Simulation summary

Q: What does r2SCAN give for Ni2Pt2Co3Mn (P-4m2)?
A: The single-crystal elastic constant C13 is 176.9 GPa, the single-crystal elastic constant C33 is 267.2 GPa, the single-crystal elastic constant C44 is 129.2 GPa, the largest on-site spin moment is 3.773 μ_B, the orbital magnetic moment of the most magnetic element is 0.020 μ_B and the polycrystalline Poisson's ratio ν (Hill average) is 0.316.

Q: What does PET-MAD-S 1.6 (machine-learned potential) give for SnGe3Pb10 (R3m) (remark: without LO-TO splitting)?
A: The maximum zone-center phonon frequency (no LO-TO splitting) is 190 1/cm.

Task: estimate the LDA result for zinc-blende BeSe (F-43m).
Answer: hole effective mass mh* harmonically averaged over directions 0.340 m_0

Task: estimate the r2SCAN result for Ga2Y2Se (R-3m) (+3% biaxial strain in the (0001) plane).
Answer: electronic density of states near the Fermi level (within about 0.2 eV) 0.234 states/eV per atom, strain energy 21.46 meV/atom and half-trace of the in-plane stress tensor (compression negative) 4.942 GPa

Task: estimate the r2SCAN+SOC result for Ni3In2 (P-3m1).
Answer: electronic density of states near the Fermi level (within about 0.2 eV) 0.788 states/eV per atom

Q: What does PET-OMat-S+D3(BJ) (machine-learned potential) give for Al2GaSc2N5 (I-4m2)?
A: The G_VRH is 71.83 GPa, the isotropic Young's modulus in the Voigt–Reuss–Hill (VRH) scheme is 188.8 GPa, the single-crystal elastic constant C11 is 312.4 GPa, the single-crystal elastic constant C12 is 56.95 GPa, the single-crystal elastic constant C13 is 136.0 GPa and the single-crystal elastic constant C33 is 239.0 GPa.

Q: What does HSE06 give for NaCsI2O6 (Pm)?
A: The volume per atom is 20.1 Å³ per atom.

Task: estimate the OFR2 result for Pt3Ge (I4/mcm).
Answer: computed energy band gap 0.00 eV

Q: What does rVV10 give for Sc5SiS4 (I4/m)?
A: The computed energy band gap is 0.00 eV.

Task: estimate the PBEsol+U result for NiBa2F6 (P-3m1).
Answer: volume per atom 13.9 Å³ per atom

Q: What does r2SCAN give for A15 IrCr3?
A: The lattice parameter a is 4.605 Å, the density is 11.84 g/cm³, the average nearest-neighbour interatomic distance is 2.371 Å, the minimum first-shell coordination distance d_min of Ir is 2.574 Å and the maximum first-shell bond length around iridium is 2.574 Å.
Measurements on it find a = 4.685 Å (experimental value quoted from ICSD 102780).

Q: What does CAM-B3LYP give for C5FeSe5 (C2/c)?
A: The computed smallest direct gap is 5.149 eV.

Q: What does MACE-MPA-0 (machine-learned potential) give for Ba2SrAl2SnSe9 (P-3m1)?
A: The lowest zone-center optical phonon frequency (negative if imaginary) is -61.90 1/cm.

Task: estimate the HSE12 result for calcium silicon nitride (CaSiN2) (I-42d).
Answer: computed energy band gap 5.85 eV
As measured, CaSiN2 (orthorhombic, Pbca) has an optical gap of 4.16 eV (approximate value, diffuse reflection spectrum).

Q: What does LAK give for RhSc (P4/mmm)?
A: The computed energy band gap is 0.00 eV.
As measured, RhSc (CsCl type, Pm-3m) has a band gap of 0 eV (a metal, no gap).

Task: estimate the LDA result for PtRuCaSi2 (I-4m2).
Answer: volume per atom 16.3 Å³ per atom

Task: estimate the HSE06 result for CoPtO2 delafossite (+1.12% shear strain between [1-100] and [0001]).
Answer: computed energy band gap 0.00 eV
Measurements on unstrained CoPtO2 (delafossite 3R, R-3m) find a band gap of 0 eV (metallic, no gap).

Task: estimate the PET-OMat-S (machine-learned potential) result for CuP2MoSe6 (C2/c) (remark: doubtful: it includes the strain energy of another functional's geometry).
Answer: E_f -0.11 eV per atom

Task: estimate the EV93 result for Al6Se5S (P3m1) (+3% biaxial strain in the (0001) plane).
Answer: effective mass of electrons 0.53 m_0

Q: What does MACE-MPA-0 (machine-learned potential) give for CoCr (P-6m2)?
A: The volume per atom is 10.7 Å³ per atom.

Q: What does PBEsol give for Ti2PbBaO6 (Amm2) (at 10 GPa)?
A: The volume per atom is 11.7 Å³ per atom.

Q: What does r2SCAN give for NiPt5 (P4/mmm) (spins alternating (001) planes)?
A: The electronic density of states near the Fermi level (within about 0.4 eV) is 1.192 states/eV per atom and the largest on-site spin moment is 1.065 μ_B.

Task: estimate the N12 result for Co2Fe3Mn2 (Cm) (+5.4% shear strain between [010] and [001]).
Answer: magnetic moment per atom 1.67 μB per atom

Q: What does LDA give for Ta2NiCo6Si2 (P3m1)?
A: The electronic density of states near the Fermi level (within about 0.4 eV) is 0.924 states/eV per atom.

Q: What does GFN1-xTB (tight binding) give for zinc-blende SiSn (+0.75% biaxial strain in the (111) plane) (remark: without LO-TO splitting)?
A: The maximum zone-center phonon frequency (no LO-TO splitting) is 357 1/cm.

Q: What does r2SCAN give for AgLaF4 (P4/mmm)?
A: The lowest zone-center optical phonon frequency (negative if imaginary) is 79.97 1/cm.

Q: What does HSE06 give for Cu3Pt6WMo2 (Cmmm) (+2% biaxial strain in the (001) plane, other dimensions held)?
A: The computed energy band gap is 0.00 eV.

Task: estimate the HSE06 result for Pt5Cu (Cmmm) (remark: doubtful: it includes the strain energy of another functional's geometry).
Answer: E_f -0.14 eV per atom

Q: What does r2SCAN0 give for TiZr3S8 (R-3m) (at 1 GPa)?
A: The computed energy band gap is 2.12 eV.

Q: What does PBEsol give for SrAu2In2 (P4/nmm)?
A: The electronic density of states near the Fermi level (within about 0.2 eV) is 0.464 states/eV per atom.

Task: estimate the M06-SX result for CuHg2GaSe3S (Cm) (Cm order with 67% unlike pairs).
Answer: computed energy band gap 0.81 eV

Q: What does SevenNet-0 (machine-learned potential) give for CrRuTlO6 (P-31m)?
A: The maximum zone-centre vibrational frequency of the computational cell is 544.1 1/cm and the energy per atom referenced to the P312 atomic arrangement is 28.82 meV/atom.